Au2AgPd in P4/mmm, no. 123, spin-orbit: if heavy by the Boltzmann equation for a metal (on r2SCAN's electron-phonon coupling, with PBEsol's spin-orbit correction) => intrinsic (phonon-limited) resistivity ρe-ph at T = 300 K (r²SCAN plus SOC correction, if any) 2.81 μΩ cm, ρph(300 K) along the best-conducting direction (r2SCAN, SOC-corrected where applicable) 2.64 μΩ cm, resistivity anisotropy ρ_max/ρ_min (r2SCAN, with any spin-orbit correction) 1.23, electron λ_mfp (300 K, r2SCAN, any SOC correction applied) 41.2 nm, Drude transport lifetime τtr at T = 300 K 37.5 fs
CrTl2LiF6 in P-3m1, no. 164 by r²SCAN (remark: the magnetic order is undecided) => magnetization M 0.30 μ_B/atom
hexagonal Mg3BN3 by r2SCAN+rVV10 => B0 110 GPa
Mg3NiO4 in Pm-3m by r2SCAN+U+rVV10 => maximum local magnetic moment 1.64 Bohr magnetons, μ0M 0.00 T, magnetic energy difference ΔE = E_other − EFM (lowest-energy other order) -141 meV per magnetic atom
InAlB2O6 in R-3, no. 148 by r²SCAN => average volume per atom 9.1 Å³ per atom
AuZnAgSiTe4 in I-4, no. 82, temperature: 300 by Boltzmann equation in r2SCAN => mean relative phonon linewidth at 300 K (BTE, r2SCAN) 8.83 %
CuPd3O4 in Pmna, temperature: 300 by r2SCAN+rVV10 (remark: without scattering by spins) => lattice thermal conductivity along the most conductive direction at 300 K (BTE, r2SCAN) 59.94 W/m-K, r2SCAN-BTE orientationally averaged lattice thermal conductivity at 300 K in the isotopically pure limit 62.09 W/m-K, a-axis lattice thermal conductivity at 300 K (r2SCAN, phonon BTE) 58.73 W/m-K, r2SCAN lattice thermal conductivity κL in the b direction at 300 K from the phonon Boltzmann equation 52.38 W/m-K, κph ∥ c (300 K, BTE, r2SCAN) 59.94 W/m-K
V3CdHgAgSr2O12 in Ibca, no. 73 by r²SCAN => shear modulus of elasticity 28 GPa, Young's modulus E 76 GPa
Mn2CaSr3O8 in P4mm, no. 99 by r2SCAN+U => maximum local magnetic moment 2.53 Bohr magnetons, μ0M 0.00 T, magnetic energy difference ΔE = E_other − EFM (lowest-energy other order) -59 meV per magnetic atom
As2S3 in Pna2_1, no. 33 by r2SCAN+rVV10 => average volume per atom 25.0 Å³ per atom [experimental value: As2S3 (P21/c): volume = 23.38 Å³/atom (diffraction)]
Bi3InY2 in P-3m1, no. 164 by r²SCAN => magnetization M 0.00 μ_B/atom
MgAl2TiN4 in Pmn21 by r²SCAN => mass density 3.33 g cm⁻³, E_hull (compound itself excluded from the hull) 75 meV atom⁻¹, E_coh per atom 5.61 eV atom⁻¹